[LDA] La4Ti3O12 (R-3): calculated widest gap in the density of states around EF = 2.959 eV, calculated HOMO-LUMO energy gap ΔEHL = 2.959 eV [experimental value: band gap = 3.95 eV (powder, diffuse reflectance onset)]
[CAM-B3LYP] MgIn2GeO6 (R3): calculated widest gap in the density of states around EF = 6.873 eV, calculated HOMO-LUMO energy gap ΔEHL = 6.873 eV
[PBEsol] strontium orthosilicate (Fddd), Sn dopant on a Si site, 1 in 6: calculated widest gap in the density of states around EF = 3.359 eV, calculated HOMO-LUMO energy gap ΔEHL = 3.359 eV
[r²SCAN+D3(BJ)] LiAg2BiCl6 (R3): calculated widest gap in the density of states around EF = 3.385 eV, calculated HOMO-LUMO energy gap ΔEHL = 3.385 eV
[r²SCAN+D3(BJ)] demicheleite-(Cl) (bismuth sulfochloride) (Pnma), Ge dopant on a Bi site, 1 in 8: calculated widest gap in the density of states around EF = 0.947 eV, calculated HOMO-LUMO energy gap ΔEHL = 0.923 eV [experimental value: undoped BiSCl (Pnma): band gap = 1.89 eV (experimental value quoted from Springer Materials)]
[r²SCAN+D3(BJ)-ATM] Y3Sc2AlPN5 (P1), far pair: calculated widest gap in the density of states around EF = 0.866 eV, calculated HOMO-LUMO energy gap ΔEHL = 0.866 eV
[RS-DDH] monoclinic double perovskite Sr2CaMoO6: calculated widest gap in the density of states around EF = 4.414 eV, calculated HOMO-LUMO energy gap ΔEHL = 4.414 eV [experimental value: optical gap = 2.7 eV (at room temperature, from the onset of optical absorption)]
[r²SCAN+D3(BJ)] Li3MoO3F3 (R3), neutral O vacancy, 40-atom cell: calculated widest gap in the density of states around EF = 3.619 eV, calculated HOMO-LUMO energy gap ΔEHL = 0.780 eV
[HSE06] skutterudite iridium triphosphide (Im-3): calculated widest gap in the density of states around EF = 0.650 eV, calculated HOMO-LUMO energy gap ΔEHL = 0.650 eV
[HSE06] ordered Mg0.875Zn0.125O (P4/mmm), neutral O vacancy (site 1 of 4), 32-atom cell: calculated widest gap in the density of states around EF = 3.156 eV, calculated HOMO-LUMO energy gap ΔEHL = 3.156 eV
[r²SCANh] AgFe2GaTe4 (I-42m), Rh dopant on a Fe site, 1 in 8 (remark: doubtful): calculated widest gap in the density of states around EF = 1.044 eV, calculated HOMO-LUMO energy gap ΔEHL = 1.044 eV
[DD-PBE0] Al3B5N5P3 (Cm), neutral Al vacancy (site 3 of 3), 32-atom cell: calculated widest gap in the density of states around EF = 0.837 eV, calculated HOMO-LUMO energy gap ΔEHL = 0.000 eV
[HSE06] wurtzite MgTe (P63mc), Ir substituting for Mg, 4.17% Ir: calculated widest gap in the density of states around EF = 1.764 eV, calculated HOMO-LUMO energy gap ΔEHL = 1.764 eV, net spin magnetization integrated over the cell = 3 μ_B, max. atomic spin moment ms = 1.684 μ_B [experimental value: undoped MgTe (β, wurtzite, P63mc): band gap = 3.49 eV (direct)]
[HSE06] MgSiO3 (Imm2), S substituting for O (site 1 of 4), 1 in 18: calculated widest gap in the density of states around EF = 4.801 eV, calculated HOMO-LUMO energy gap ΔEHL = 4.801 eV [experimental value: undoped MgSiO3 (enstatite, Pbca): band gap = 8.8 eV (300 K, normal-incidence specular reflectance)]
[mBJ] calcium fluoride (Fm-3m), K dopant on a Ca site, 25% K: calculated widest gap in the density of states around EF = 9.362 eV, calculated HOMO-LUMO energy gap ΔEHL = 0.000 eV [experimental value: undoped CaF2 (Fm-3m): band gap = 12.0 eV]
[PBE0@PBE] ordered Sb2Se1.5Te1.5, neutral Te vacancy (site 1 of 3) in a sheet, 20-atom cell: calculated widest gap in the density of states around EF = 1.298 eV, calculated HOMO-LUMO energy gap ΔEHL = 1.298 eV
[HSE06] BaMg2As2O8 (R-3): calculated widest gap in the density of states around EF = 5.757 eV, calculated HOMO-LUMO energy gap ΔEHL = 5.757 eV
[DD-PBE0] K2PtCl6-type rubidium hafnium chloride: calculated widest gap in the density of states around EF = 7.138 eV, calculated HOMO-LUMO energy gap ΔEHL = 7.138 eV
[HSE06] RbKAuP (P21/m), Zn dopant on an Au site, 1 in 8: calculated widest gap in the density of states around EF = 1.343 eV, calculated HOMO-LUMO energy gap ΔEHL = 0.000 eV
[HSE06] ordered Hg0.5Zn0.5S (Pmc21): calculated widest gap in the density of states around EF = 1.608 eV, calculated HOMO-LUMO energy gap ΔEHL = 1.608 eV
[HSE06] CsSnGaF6 (P1), neutral F vacancy (site 6 of 6), 27-atom cell: calculated widest gap in the density of states around EF = 2.363 eV, calculated HOMO-LUMO energy gap ΔEHL = 1.889 eV, net spin magnetization integrated over the cell = 1 μ_B, max. atomic spin moment ms = 0.132 μ_B
[HSE06] BaPbTi2O6 (Amm2), Sn substituting for Pb, 1 in 4: calculated widest gap in the density of states around EF = 2.973 eV, calculated HOMO-LUMO energy gap ΔEHL = 2.973 eV
[PBEsol+D3] Zn6S5Se (C222), neutral S vacancy (site 3 of 3), 24-atom cell: calculated widest gap in the density of states around EF = 1.940 eV, calculated HOMO-LUMO energy gap ΔEHL = 1.940 eV
[r2SCAN] TlO4Br (Pnma): calculated widest gap in the density of states around EF = 3.475 eV, calculated HOMO-LUMO energy gap ΔEHL = 3.475 eV